How well do first-principles methods describe P3-NaVS2?

Volume
- calculated, MACE-MPA-0 (machine-learned potential): 18.16 Å³/atom
- calculated, GGA-PBEsol: 17.66 Å³/atom
- calculated, r²SCAN: 18.17 Å³/atom
- calculated, GGA-PBE: 18.41 Å³/atom
- expt.: 16.98 Å³/atom (diffraction)

Lattice constant c
- calculated, GGA-PBE: 20.02 Å
- expt.: 21.02 Å (diffraction)

Lattice constant a
- calculated, GGA-PBE: 3.57 Å
- expt.: 3.346 Å (diffraction)